PBEsol gives IrCu (P4/mmm) (on the lattice of NiCu) a N(E) within ~0.2 eV of E_F of 1.114 states/eV per atom and a mean Fermi velocity ⟨v_F⟩ of 4.452 10⁵ m/s.
r2SCAN predicts that rock-salt ScP (#225) (at 16 GPa) has a N(E) within ~0.2 eV of E_F of 0.110 states/eV per atom, a directionally averaged bare plasma frequency of 3.454 eV and a directionally averaged resistivity–mean free path product of 34.44 10⁻¹⁶ Ω m².
LDA predicts that B2 YZn (Pm-3m) (+3% uniaxial strain along [001]) has a N(E) within ~0.2 eV of E_F of 1.158 states/eV per atom, a mean Fermi velocity ⟨v_F⟩ of 2.764 10⁵ m/s, a strain energy E_s of 2.734 meV per atom and a uniaxial stress (tension positive) of 1.653 GPa.
PBE predicts that TiRhCoAl (P4mm) has a N(E) within ~0.2 eV of E_F of 0.653 states/eV per atom and a mean Fermi velocity ⟨v_F⟩ of 2.660 10⁵ m/s.
LDA gives Rh3Ni (#187) a N(E) within ~0.2 eV of E_F of 1.751 states/eV per atom and a mean Fermi velocity ⟨v_F⟩ of 2.899 10⁵ m/s.
PBEsol gives Ti2RuC (#194) a N(E) within ~0.2 eV of E_F of 0.690 states/eV per atom, an arithmetic mean of the Voigt and Reuss shear moduli of 77.21 GPa, an isotropic Young's modulus in the Voigt–Reuss–Hill (VRH) scheme of 207.5 GPa, an elastic stiffness coefficient c11 of 380.9 GPa, an elastic stiffness coefficient c12 of 134.5 GPa and an elastic stiffness coefficient c13 of 137.9 GPa.
Experiment gives V (Im-3m) a shear modulus of 46.5 GPa, a Young's modulus of 130 GPa (bcc), a C11 of 227.9 GPa (single crystal, 293 K, ultrasonic) and a C12 of 119.36 GPa (bcc). PBEsol gives V (#229) a N(E) within ~0.2 eV of E_F of 1.711 states/eV per atom, a mean Fermi velocity ⟨v_F⟩ of 4.101 10⁵ m/s, an arithmetic mean of the Voigt and Reuss shear moduli of 35.12 GPa, an isotropic Young's modulus in the Voigt–Reuss–Hill (VRH) scheme of 99.48 GPa, an elastic stiffness coefficient c11 of 294.9 GPa and an elastic stiffness coefficient c12 of 149.2 GPa.
PBE gives B2 CuPd (Pm-3m) a N(E) within ~0.2 eV of E_F of 0.664 states/eV per atom, a mean Fermi velocity ⟨v_F⟩ of 3.813 10⁵ m/s, an arithmetic mean of the Voigt and Reuss shear moduli of 45.44 GPa, an isotropic Young's modulus in the Voigt–Reuss–Hill (VRH) scheme of 124.1 GPa, an elastic stiffness coefficient c11 of 174.1 GPa and an elastic stiffness coefficient c12 of 143.7 GPa.
revPBE predicts that Ag2CuRu (#156) (lattice fixed to that of Ag2CuAl) has a N(E) within ~0.2 eV of E_F of 0.806 states/eV per atom, a mean Fermi velocity ⟨v_F⟩ of 3.942 10⁵ m/s and a spin polarisation of the electronic states near the Fermi level of 0.63 %.
PBEsol predicts that B2 CaCd (Pm-3m) has a N(E) within ~0.2 eV of E_F of 0.640 states/eV per atom, a mean Fermi velocity ⟨v_F⟩ of 7.037 10⁵ m/s, an arithmetic mean of the Voigt and Reuss shear moduli of 20.92 GPa, an isotropic Young's modulus in the Voigt–Reuss–Hill (VRH) scheme of 52.65 GPa, an elastic stiffness coefficient c11 of 50.39 GPa and an elastic stiffness coefficient c12 of 29.27 GPa.
PBE gives Ti2CuAl (P4/mmm) a N(E) within ~0.2 eV of E_F of 1.225 states/eV per atom and a mean Fermi velocity ⟨v_F⟩ of 2.845 10⁵ m/s.
PBEsol gives RhPtIr2 (#123) a N(E) within ~0.2 eV of E_F of 1.194 states/eV per atom and a mean Fermi velocity ⟨v_F⟩ of 4.275 10⁵ m/s.
LDA predicts that Ti2AlC MAX phase (P63/mmc) has a N(E) within ~0.2 eV of E_F of 0.335 states/eV per atom.
PBEsol predicts that ordered TaGe0.5Si1.5 (#99) (lattice fixed to that of W2GeSi3) has a N(E) within ~0.2 eV of E_F of 0.260 states/eV per atom, a directionally averaged bare plasma frequency of 5.741 eV, an ω_p (basal plane) of 6.055 eV, a Drude plasma energy ħω_p along the c axis of 5.055 eV, a directionally averaged resistivity–mean free path product of 12.49 10⁻¹⁶ Ω m² and an in-plane ρλ product of 11.55 10⁻¹⁶ Ω m².
Measurements on unstrained Na (Im-3m) find a plasma energy of 5.7 eV (by fitting optical data). PBEsol gives Na (#229) ((110)-plane biaxial strain: +0.5%) a N(E) within ~0.2 eV of E_F of 0.459 states/eV per atom, a mean Fermi velocity ⟨v_F⟩ of 10.69 10⁵ m/s, a directionally averaged bare plasma frequency of 6.010 eV, a directionally averaged resistivity–mean free path product of 14.04 10⁻¹⁶ Ω m², a strain energy E_s of 0.023 meV per atom and an average in-plane stress (tensile positive) of 0.044 GPa.
PBEsol predicts that purple plague (AuAl2) (#225) (lattice fixed to that of AuGa2) has a N(E) within ~0.2 eV of E_F of 0.308 states/eV per atom and a mean Fermi velocity ⟨v_F⟩ of 10.86 10⁵ m/s.